DFT results

Task: estimate the RPA@r²SCAN result for W2Al (space group P-3m1).
Answer: E_form 0.0 eV atom⁻¹

Task: estimate the HSE06 result for CuAu-type NbIr ((110) plane strained biaxially by -1.6%).
Answer: calculated band gap 0.0 eV
When unstrained NbIr (phase not stated) is measured, the band gap is 0 eV (a metal, no gap).

Task: estimate the r²SCAN result for ScGaAlN3 (space group Imm2).
Answer: min. optical phonon freq. at Γ (imag. as negative) 142.6 cm⁻¹

Q: What does CAM-B3LYP+SOC give for Na2SnTeO6 (space group R-3)?
A: The calculated band gap is 6.0 eV.

Task: estimate the MS-PBEl result for Ti2AgCu (space group P4mm) (same cell size and shape as Hf2AgCu).
Answer: calculated band gap 0.0 eV

Task: estimate the SevenNet-0 (machine-learned potential) result for Ir3Au (space group R-3m) ((0001) plane strained biaxially by +2%) (remark: without LO-TO splitting).
Answer: highest Γ-point phonon frequency 150 cm⁻¹

Task: estimate the r²SCAN+SOC result for Ta3Nb2Au (space group P4/mmm).
Answer: E_form 0.0 eV atom⁻¹

Task: estimate the PBEsol result for LaRhTe (space group F-43m).
Answer: B0 98 GPa

Q: What does r²SCAN give for B2 CoFe (space group Pm-3m) (remark: without LO-TO splitting)?
A: The highest Γ-point phonon frequency is 279 cm⁻¹.

Task: estimate the PBEsol result for L12 Pd3Sn (space group Pm-3m).
Answer: mean atomic volume 16 Å3/atom
When Pd3Sn (Pm-3m) is measured, the volume is 15.61 Å³/atom (diffraction).

Q: What does LAK give for Fr2CsCuF6 (space group Fm-3m)?
A: The calculated band gap is 2.2 eV.

Task: estimate the r²SCAN result for Mg6SO3Se2 (space group P1).
Answer: cell parameter a 6.190 Å, b-axis length 6.218 Å, c-axis lattice parameter 6.414 Å, crystal density 3.070 g cm⁻³, mean nearest-neighbour distance 2.112 Å and smallest first-neighbour distance of magnesium 1.954 Å